DFT results

## ZrTiV2O8 in C222, #21, -1% uniaxial strain along [100]
DFT (PBEsol) results
average volume per atom: 11.7 Å³ per atom

## Au in Fm-3m, at 7.5 GPa
DFT (PBEsol) results
average volume per atom: 16.4 Å³ per atom
experiment: Au (Fm-3m) at ambient pressure: volume 16.88 Å³/atom (293 K, diffraction)

## Ga2AlPAs2 in I-4m2, #119, -3.6% biaxial strain in the (100) plane
PET-OMAD-S (machine-learned potential) results
average volume per atom: 20.9 Å³ per atom

## ordered Ga0.5Al1.5O3 in R3, #146
DFT (PBEsol) results
average volume per atom: 8.8 Å³ per atom